First-principles data

Within DFT-HSE06, BaSrZnWO6 (I-4) is found to have a calculated minimum direct band gap of 4.61 eV and a calculated band gap including spin-orbit coupling of 4.47 eV. Experiment gives BaSrZnWO6 (Fm-3m) a band gap of 3.5 eV (powder, 295 K, diffuse reflectance).

Within DFT-r2SCAN, B20 RhGe is found to have an electrical resistivity due to phonon scattering at 300 K in the direction of highest conductivity (r²SCAN plus any spin-orbit coupling correction) of 56.57 micro-ohm cm.

Within DFT-r2SCAN, Li₆ZnGe₂ (#12) is found to have a mass per unit volume of 2.80 g cm⁻³, an E_compound − E_competing phases of 34 meV/atom, an atomisation energy per atom of 2.42 eV atom⁻¹ and a density of states at the Fermi level of 0.17 per eV per atom.

ordered Cd₀.₂₅Zn₀.₇₅O (#215) was studied in DFT-r2SCAN, where its mass per unit volume equals 6.02 g cm⁻³, its E_compound − E_competing phases equals 52 meV/atom and its atomisation energy per atom equals 3.57 eV atom⁻¹.

Within DFT-r2SCAN, GeVO₂ (#166) is found to have a shear modulus of 64 GPa and an E-modulus of 166 GPa.

Within HSE06 with spin-orbit coupling, MgGeO₃ ilmenite is found to have a DOS effective mass of electrons in the n region of 0.37 m₀ and a calculated offset of the lowest direct gap above the band gap of 0.13 eV.

Cu₂ZnSiSe₃S (#1) was studied in r²SCAN+rVV10, where its formation energy from the elements equals -0.5 eV atom⁻¹.

Within DFT-r2SCAN, γ′-TaCo₃ is found to have a calculated band gap Eg of 0.0 eV.

Y₂AuAl (#38) was studied in DFT-r2SCAN, where its width of the hyperbolic energy window equals 0.07 eV, its metric chroma (C*) equals 16, its lightness in CIE L*a*b* colour space equals 79.2, its a* (redness/greenness) equals -5, its b* (yellowness/blueness) equals 15 and its lowest principal plasma energy equals 2.28 eV.

Mg2GeO4 (Cmc21) was studied in r²SCAN0, of the electrons alone, at long wavelengths, where its linear birefringence equals 0.048 and its refractive index (RI) equals 1.774. In experiments on Mg2GeO4 (Fd-3m), the refractive index is 1.769 (powder, at 589 nm, grain immersion in white light).

The (101) surface of Li3ZnAl2 (P21/m) was studied in DFT-r2SCAN, where its surface energy σ equals 0.7 J m⁻².

HgTeO₃ (#2) (gap: HSE06, wavelength: 589, thickness: 500) was studied in r²SCAN with independent particles and HSE06's gap, at long wavelengths, where its static refractive index in the independent-particle approximation equals 2.137 and its static birefringence Δn (IPA) equals 0.046.